Computed values

According to rev-vdW-DF2, ZrNbPt2Pd4 (space group P4/mmm) has a volume of 16 Å³ per atom.
At the mBJ level, cubic thallium tin chloride (Tl2SnCl6) (space group #225) shows an electron effective mass of 0.65 electron masses.
According to DFT (PBEsol), rhombohedral SrZrPI (space group #160) has a mean Fermi velocity of 1.967 10⁵ m/s.
As measured, PuSb (Fm-3m) has a net moment of 0.335 μB/atom (by magnetisation measurements). At the TM level, NaCl-type PuSb shows a magnetic moment of 2.5 μB per atom.
At the DFT (PBEsol) level, tetragonal LaMn2Si2C (space group #123) (AFM, alternating (001) planes) shows a density of states within about 0.4 eV of the Fermi level of 0.710 states/eV per atom, a largest spin moment on one atom of 0.247 μB and an energy relative to the ferromagnetic start of 3.39 meV per Mn atom.
According to DFT-LDA, monoclinic hafnium zirconium titanium sulfide (HfZrTiS6) (space group #8) (remark: doubtful: it includes the strain energy of another functional's geometry) has a formation energy of -1.7 eV per atom.
At the HSE06 hybrid DFT level, monoclinic La4As2SbBi (space group #10) (+2.4% [100] uniaxial strain) shows a density of states within about 0.2 eV of the Fermi level of 0.058 states/eV per atom.
According to HSE06 hybrid DFT, tetragonal Cs2N3I (space group #127) has a calculated smallest direct gap of 5.395 eV.
At the WC level, orthorhombic Ir-Pb compound Ir2Pb (space group #62) shows a calculated band gap of 0.0 eV.
According to DFT (PBEsol), Ni4Pd3In3 (space group P2/m) has a formation energy of -0.1 eV per atom.
According to DFT (PBEsol), MnFe3Al2 (space group Cmmm) (at 6 GPa) has a magnetic moment of 0.3 μB per atom.
At the PBEsol+D3 level, HgSnBi (space group I4mm) (remark: doubtful: it relaxed to a cell whose proportions differ from the given one's by over 8%) shows a formation energy of 0.0 eV per atom.
At the r2SCAN+D3(BJ) level, monoclinic C8H6Te2 (space group #14) shows a volume of 13 Å³ per atom.
According to HSE06 hybrid DFT, CaMnO3 (space group Pm-3m) (remark: not the ground state) has a magnetic moment of 0.6 μB per atom.
According to DFT (PBEsol), Na2AgTlF6 (space group R3) has a volume of 15 Å³ per atom.
In experiments on C4H8N3O4P (P1), the volume is 9.61 Å³/atom (293 K, diffraction). According to HSE06+D3, triclinic C4H8N3O4P (space group #1) has a volume of 9 Å³ per atom.
At the DD-RSH-CAM level, orthorhombic CBr3F (space group #62) (at p = 6 GPa) shows a calculated smallest direct gap of 5.806 eV.
According to HSE06 hybrid DFT, monoclinic aluminum vanadium niobium oxide (AlVNb2O8) (space group #8) (ferromagnetic) has a largest spin moment on one atom of 1.821 μB.
At the DFT (PBEsol) level, tetragonal cobalt platinum arsenide (CoPtAs) (space group #129) shows a density of states within about 0.2 eV of the Fermi level of 0.270 states/eV per atom.
According to r2SCANh, rhombohedral InAl3Sb2As2 (space group #160) has a calculated band gap of 0.6 eV.
At the PBEsol+DMFT level, rhombohedral C6H18Cr2N12 (space group #148) (at p = 1 GPa) shows a largest lasting moment of a d shell in the paramagnet of 3.100 μB and a largest instantaneous moment of a d shell of 3.259 μB.
Experimentally, unstrained BaLuCuFeO5 (P4mm) has a volume of 12.58 Å³/atom (diffraction). At the r2SCAN meta-GGA level, tetragonal BaLuCuFeO5 (space group #99) (+1.5% [110] uniaxial strain) (remark: not the ground state) shows a volume of 13 Å³ per atom.
According to DFT (PBEsol), orthorhombic Ga5Al3PSb7 (space group #25) has a formation energy of -0.1 eV per atom.
In the lab, unstrained AgCuS (room-temperature orthorhombic (beta), Cmc21) shows a band gap of 1.25 eV (powder, 300 K, diffuse reflectance). According to HSE06 hybrid DFT, orthorhombic silver copper sulfide (AgCuS) (space group #63) (-3% biaxial strain parallel to (001), zero out-of-plane strain) has a calculated smallest direct gap of 0.744 eV.